{"compound": "half-Heusler NbCoSb", "method": "r2SCAN meta-GGA", "volume [Å³ per atom]": 17.5}
{"compound": "orthorhombic IrSbS", "space_group": "Pca2₁", "lab value": "volume = 18.23 Å³/atom (diffraction)", "method": "r2SCAN+rVV10", "volume [Å³ per atom]": 18.5}
{"compound": "tetragonal CaTiO₃", "lab value": "volume = 11.76 Å³/atom (298 K, diffraction)", "method": "r2SCAN meta-GGA", "volume [Å³ per atom]": 11.2}
{"compound": "Mn3GeO6", "space_group": "R3", "method": "HSE06 hybrid DFT", "volume [Å³ per atom]": 10.3}
{"compound": "La2O", "space_group": "Fd-3m", "method": "r2SCAN meta-GGA", "volume [Å³ per atom]": 25.8}
{"compound": "tetragonal Na₃PS₄", "space_group": "P4̄2₁c", "lab value": "volume = 21.44 Å³/atom (300 K, diffraction)", "method": "r2SCAN meta-GGA", "volume [Å³ per atom]": 21.3}
{"compound": "cubic AcSb", "space_group": "Fm3̄m", "method": "r2SCAN meta-GGA", "volume [Å³ per atom]": 39.4}
{"compound": "Ba3Sn2O7", "space_group": "I4/mmm", "method": "r2SCAN meta-GGA", "volume [Å³ per atom]": 15.5}